First-principles data

DFT (PBEsol) predicts that AlCuPt2Co2 (space group P4mm, #99) has an incompressibility of 209 GPa.
rVV10 gives MoNbS2Se2 (space group P-6m2, #187) an atomic volume of 20.6 Å³ per atom.
DFT (PBEsol) gives Lu2ZnIn (space group I4/mmm) a unit cell dimension a of 5.003 angstrom, a lattice parameter c of 7.081 angstrom, a ρ_calc of 9.934 g cm⁻³, a nearest-neighbor distance averaged over all atoms of 3.064 angstrom and a mean interatomic distance between lutetium and its 8 nearest neighbouring atoms of 3.064 angstrom.
r2SCAN meta-GGA predicts that Zn2AgRu (space group P4/mmm, #123) (remark: without LO-TO splitting) has a highest phonon wavenumber at q = 0 (without LO–TO splitting) of 233 cm-1.
PET-MAD-S 1.6 (machine-learned potential) gives SnV4C2Se (space group P-6m2, #187) (remark: without LO-TO splitting) a highest phonon wavenumber at q = 0 (without LO–TO splitting) of 630 cm-1.
DFT (PBEsol) predicts that PbIn2CaBr6 (space group R3, #146) (uniaxial [0001] strain of +1.5%) has a lowest optical phonon frequency at Γ (imaginary shown as negative) of 33.67 cm-1, a mean electronic dielectric constant ε∞ of 4.453, a polarization-averaged long-wavelength refractive index of 2.110 and a ne − no of -0.038.
r2SCAN+SOC gives InHfMg2 (space group C2/m, #12) a mean density of states in a window of roughly ±0.4 eV centred on EF of 0.405 states/eV per atom.
PET-OMAD-S (machine-learned potential) gives SnPb3MgS5 (space group R3m, #160) (uniaxial [0001] strain of -3.6%) (remark: without LO-TO splitting) a highest phonon wavenumber at q = 0 (without LO–TO splitting) of 275 cm-1.
DFT-LDA predicts that In2Sc4C (space group I4/mmm, #139) (lattice parameters set to Sc4In2O values) has a mean density of states in a window of roughly ±0.2 eV centred on EF of 1.122 states/eV per atom.
rVV10 gives ordered Ge0.75Si0.25 (space group Pmma, #51) (remark: without LO-TO splitting) a highest phonon wavenumber at q = 0 (without LO–TO splitting) of 377 cm-1.
rVV10 predicts that Bi2BaO4 (space group C2/m, #12) (biaxially strained by +2.4% in the (100) plane, cell otherwise fixed) has an E_strain of 5.764 meV per atom and a mean in-plane stress (negative in compression) of 1.855 GPa.
MACE-MPA-0 (machine-learned potential) predicts that 2H-silver aluminate ([11-20], [0001] shear strain component = +2.25%) has an E_strain of 0.582 meV per atom and a shear stress component of 0.719 GPa.
SOGGA gives PtNiGeSi (space group Pmm2) an incompressibility of 182 GPa.
HSE06 hybrid DFT gives CoMg (space group P4/mmm, #123) a mean density of states in a window of roughly ±0.2 eV centred on EF of 0.376 states/eV per atom, a DOS spin polarization near EF of -26.72 % and a largest local spin magnetic moment μ_spin of 1.887 μB.
DFT-LDA predicts that Hf3N2 (space group C2/m, #12) has a mean density of states in a window of roughly ±0.4 eV centred on EF of 0.406 states/eV per atom.
r2SCAN meta-GGA gives ordered Zr0.5Ti0.5Sb (space group R-3m, #166) an atomic volume of 23.4 Å³ per atom.
r2SCAN meta-GGA predicts that CsScHgBr6 (space group P312) (at 1 GPa) (remark: without LO-TO splitting) has a highest phonon wavenumber at q = 0 (without LO–TO splitting) of 251 cm-1.
DFT (PBEsol) predicts that AuIrPdTi (space group I-4m2, #119) has a bulk resistivity at room temperature of 16.5 μΩ·cm.
DFT (PBEsol) predicts that V3Ni2 (space group I4/mmm) (+2% uniaxial strain along [001]) has a lowest optical phonon frequency at Γ (imaginary shown as negative) of 115.2 cm-1.
PET-OMat-S (machine-learned potential) predicts that Co3IrZr2 (space group R-3m, #166) has an atomic volume of 14.6 Å³ per atom.
Experiment gives CaSnO3 (R-3) a volume of 13.29 Å³/atom (diffraction). rigid-ion Morse (force field) predicts that ilmenite-type calcium stannate has an atomic volume of 13.4 Å³ per atom.
DFT (PBEsol) predicts that Au5Ti (space group Cmmm, #65) has a lowest optical phonon frequency at Γ (imaginary shown as negative) of 58.71 cm-1.
DFT (PBEsol) predicts that Mo2ZrTaP4 (space group Pmm2, #25) (lattice parameters set to TaNbMo2P4 values) has an electron-phonon coupling constant λ of 0.228 and a conduction-electron mean free path at 300 K of 9.674 nm.
DFT (PBEsol) predicts that ZnLiPd4Ca4 (space group C2/m, #12) has an atomic volume of 20.8 Å³ per atom.
PET-OMAD-S (machine-learned potential) gives Ba2PtZn (space group Amm2) a G_VRH of 13.17 GPa, a Hill Young's modulus EH of 34.19 GPa, a ν (Hill average) of 0.298, a polycrystalline longitudinal sound velocity of 2.513 km s⁻¹, a transverse elastic wave velocity in the polycrystal of 1.347 km s⁻¹ and a θD^el of 143.2 K.
HSE06 hybrid DFT gives ZnCdSi2SbP3 (space group P1, #1) (pressure: 4 GPa) a unit cell dimension a of 5.579 angstrom, a b of 5.664 angstrom, a lattice parameter c of 6.579 angstrom, a ρ_calc of 4.422 g cm⁻³, a nearest-neighbor distance averaged over all atoms of 2.314 angstrom and a smallest first-neighbour distance of silicon of 2.231 angstrom.
PET-MAD-S 1.6 (machine-learned potential) gives ordered Sc0.5Ga0.5N (space group P3m1, #156) (uniaxial [1-100] strain of -1.5%) an atomic volume of 12.8 Å³ per atom.
HSE06 hybrid DFT gives RuY2Si (space group P4/mmm, #123) an atomic volume of 20.5 Å³ per atom.
DFT (PBEsol) predicts that Sn2MgO5 (space group Cmcm, #63) has an enthalpy of formation of -1.96 eV/atom.
AM05 gives ZrCaN2 (space group R-3m, #166) (biaxially strained by +1% in the (0001) plane, cell otherwise fixed) an E_strain of 3.488 meV per atom and a mean in-plane stress (negative in compression) of 4.420 GPa.
HSE06 hybrid DFT predicts that BaZnH2O2At2 (space group Cm) has a theoretical electronic band gap of 3.07 eV.
rVV10 predicts that WSSe (space group Cm, #8) has a largest normal-mode wavenumber at the simulation cell's Brillouin-zone center of 392.2 cm-1.